Simulation summary

formula  symmetry  case  functional  remark  net magnetic moment μ [Bohr magnetons per atom]  observed
Co2FeAl  Fm-3m  +1% uniaxial strain along [001]  vdW-DF-cx  -  1.24  unstrained Co2FeAl (Fm-3m): saturation moment per atom = 1.38 μB (at 4.2 or 5 K)
Cr3TiN4  Pm-3m  -  PBE  -  0.99  -
TlFeZrF7  Cmcm  -  r²SCAN  -  0.40  -
Co  Fm-3m  -1.2% biaxial strain in the (001) plane  PW91  -  1.66  unstrained Co (fcc, Fm-3m): saturation moment per atom = 1.7 μB (bulk phase value)
NiFe2Ru  P4/mmm  at a pressure of 5 GPa  LDA  -  1.24  -
FeRuBi2O6  R3  -  LDA  -  0.39  -
Mn2InLi3O6  C2/m  -  PBE+U  -  0.00  -
SnCr2O5  Cmc21  -  r²SCAN  -  0.75  -
SnCu2GeO6  R3  -  mBJ  -  0.20  -
Co3Nb3Ge2Si  P-6  -  PBE  doubtful  0.08  -
ReMo2WS8  P3m1  ε_biax = +2.25% in the (0001) plane  PBE  -  0.04  -
ZnMnK2F6  P4/mmm  -  r²SCAN  -  0.00  -
MnBaS3  P63/mmc  -  HSE06  -  0.60  -
Ga2Pd2Sm  I4/mmm  ε_biax = +1% in the (110) plane  LDA  -  1.19  -
Al3Cu2Co  P4/mmm  -  PBEsol  -  0.07  -
Cr3PO7  R3m  -  PBEsol  -  0.82  -
Fe3Co2Ni  Cmmm  -1.5% uniaxial strain along [010]  PBE  -  2.04  -
VHfO4  I41md  -  PBEsol+U  -  0.17  -
CrMg2As2O9  Iba2  -  PBE+U  -  0.14  -
Sn2Cr6TaGe4  P6/mmm  -  PBE  -  0.00  -
RuTiSr2O6  P4/mmm  ε_biax = +2.4% in the (100) plane  PBEsol  -  0.05  -
A15 vanadium-gallium  -  ↑↓↑↓ spin stacking of (111) planes  PBE  -  0.00  -
PdCo  P4/mmm  -  PBEsol  -  1.12  PdCo (alloy, Fm-3m): saturation moment per atom = 1.165 μB (magnetic induction)
FeBiSc2O6  Cm  ε_biax = +1% in the (001) plane  PBEsol  -  0.50  -
thortveitite-type Mn2P2O7  C2/m  +1% biaxial strain in the (100) plane, other dimensions held  AM05  -  0.91  -
Co2FeMn  P2/m  -  PBEsol  -  2.12  -
CdCo2Al2O7  C2/c  -  PBE+U  -  0.00  -
Fe5Ti3  Im-3m  -  r²SCAN  doubtful  0.74  -
HfCrF6  Fm-3m  -  PBE  -  0.50  -
Ni2FeMn  P4/mmm  ε_biax = -2% in the (001) plane  RPBE  -  0.00  -
Fe2Sb  P4/nmm  -  PBEsol  -  1.48  -
Cu2PtMn3Sb3  P3m1  -  r²SCAN  -  1.51  -